PBEsol gives aluminium antimonide (AlSb) (+1.5% biaxial strain in the (110) plane) a cell volume per atom of 29.9 Å3/atom. Experiment gives unstrained AlSb (F-43m) a volume of 28.86 Å³/atom (diffraction).